Calculated properties

Q: What does DFT (PBEsol) give for tetragonal UNi₂Si₂ (P4/nmm, No. 129) (remark: not the ground state)?
A: The magnetization M is 0.32 μ_B/atom.

Task: estimate the SOGGA result for Ca2MgHgSb4 (I-4m2) (remark: doubtful: it includes the strain energy of another functional's geometry).
Answer: formation energy -0.56 eV/atom

Q: What does r2SCAN meta-GGA give for rhombohedral TlCu₂BiCl₆ (R3̄, No. 148) (remark: doubtful)?
A: The c lattice constant is 21.46 Å.

Q: What does HSE06 hybrid DFT give for orthorhombic ordered Ba₀.₂₅Ca₀.₇₅S (Cmmm, No. 65)?
A: The V/N is 25.6 Å^3/atom.

Q: What does r2SCAN+D3(BJ)-ATM give for Magnéli phase Ti₉O₁₇ (+2% (010) biaxial strain)?
A: The average DOS within approximately ±0.4 eV of the Fermi level is 0.537 states/eV per atom, the strain energy E_s is 9.399 meV per atom and the mean in-plane stress σ_∥ (positive = tensile) is 6.936 GPa.

Task: estimate the GFN1-xTB (tight binding) result for trigonal TiPt₂S₂Se₄ (P3m1, No. 156) (remark: doubtful: it relaxed to a cell whose proportions differ from the given one's by over 8%).
Answer: calculated VBM–CBM gap 0.00 eV

Task: estimate the r2SCAN meta-GGA result for tetragonal NbRu₂Al₃ (P4/mmm, No. 123) (under +3.38% shear between [001] and [100]).
Answer: ⟨d_NN⟩ 2.568 Å, minimum distance from Al to its nearest neighbors 2.500 Å and distance from aluminum to the furthest atom in its first coordination sphere 2.983 Å

Task: estimate the PET-OMAD-S (machine-learned potential) result for Ge2Mg2SeTe3 (P3m1) (remark: doubtful: it includes the strain energy of another functional's geometry).
Answer: formation energy -0.29 eV/atom

Task: estimate the DD-RSH-CAM result for monoclinic Be₂F₃I (Cm, No. 8).
Answer: calculated VBM–CBM gap 8.50 eV

Task: estimate the HSE06+D3 result for C20H28Br2O4 (P21/c) (at 4 GPa).
Answer: lattice parameter a 6.497 Å, b 12.73 Å, c lattice constant 10.96 Å, mass density 1.921 g/cm^3, ⟨d_NN⟩ 1.187 Å and minimum distance from Br to its nearest neighbors 1.857 Å

Task: estimate the HSE06 hybrid DFT result for monoclinic Al₃GaBP₅ (Cm, No. 8) (-2% uniaxial deformation along [001]).
Answer: lattice parameter a 19.57 Å, b 3.729 Å, c lattice constant 5.202 Å, mass density 2.870 g/cm^3, ⟨d_NN⟩ 2.206 Å and minimum distance from B to its nearest neighbors 1.979 Å

Task: estimate the SCAN+rVV10 result for monoclinic ZrTaSn₂S₈ (P2/m, No. 10) (+2.4% (100) biaxial strain).
Answer: average DOS within approximately ±0.4 eV of the Fermi level 0.204 states/eV per atom, strain energy E_s 5.765 meV per atom and mean in-plane stress σ_∥ (positive = tensile) 1.584 GPa

Q: What does PET-OMat-S (machine-learned potential) give for tetragonal Ta₂Ru₅Co (P4/mmm, No. 123) (-3% (100) biaxial strain)?
A: The strain energy E_s is 27.44 meV per atom and the mean in-plane stress σ_∥ (positive = tensile) is -11.08 GPa.

Q: What does SOGGA give for Hf6NiGa2 (P-62m) (-1.5% uniaxial strain along [0001])?
A: The V/N is 18.4 Å^3/atom.

Q: What does DFT (PBEsol) give for cubic K₄Ta₃NbO₁₂ (Im3̄m, No. 229)?
A: The formation energy is -2.69 eV/atom.

Q: What does DFT (PBEsol) give for monoclinic MnCoPd₂Ni₂ (P2/m, No. 10) (+0.75% uniaxial deformation along [010])?
A: The distance from nickel to the furthest atom in its first coordination sphere is 2.916 Å and the mean transverse normal strain is -0.255 %.

Q: What does HSEsol give for monoclinic Ta₂Nb₂Cr₆CoNi (P2/m, No. 10)?
A: The average DOS within approximately ±0.4 eV of the Fermi level is 0.808 states/eV per atom.

Task: estimate the HSE06 hybrid DFT result for monoclinic cadmium metaniobate (C2/m, No. 12) (-2.4% (001) biaxial strain).
Answer: calculated lowest direct band-gap energy E_dir 4.875 eV and median optical excitation energy 9.093 eV

Q: What does DFT-LDA give for In2Al6Sb5As3 (P3m1) (-0.5% biaxial strain in the (0001) plane)?
A: The calculated VBM–CBM gap is 0.00 eV.

Q: What does r2SCAN+D3(BJ) give for wurtzite cadmium(II) selenide (P6₃mc, No. 186)?
A: The V/N is 28.5 Å^3/atom.
Experiment gives CdSe (P63mc) a volume of 28.05 Å³/atom (diffraction).

Task: estimate the SevenNet-0 (machine-learned potential) result for monoclinic Ag₂AlGaO₄ (P2/m, No. 10).
Answer: VRH shear modulus G 45.22 GPa, Young's modulus (Voigt–Reuss–Hill average) 122.3 GPa, polycrystalline Poisson's ratio ν (Hill average) 0.352, aggregate compressional wave velocity V_P 5.502 km/s, transverse sound velocity v_t of the polycrystalline aggregate 2.630 km/s and Debye temperature Θ_D from the average sound velocity 385.1 K

Task: estimate the PET-OMat-S (machine-learned potential) result for orthorhombic MgCd₃Se₃Te (Amm2, No. 38).
Answer: formation energy -0.72 eV/atom

Q: What does vdW-DF3-opt1 give for orthorhombic ZnBi₂O₆ (Pnnm, No. 58)?
A: The calculated VBM–CBM gap is 0.26 eV.
Experiment gives ZnBi2O6 (P42/mnm) an optical gap of 1.7 eV (diffuse reflectance).

Q: What does r2SCAN meta-GGA give for rhombohedral ZnIn₂SnO₆ (R3, No. 146)?
A: The direction-averaged hole mass m_h (harmonic mean) is 2.027 mₑ and the median optical excitation energy is 8.721 eV.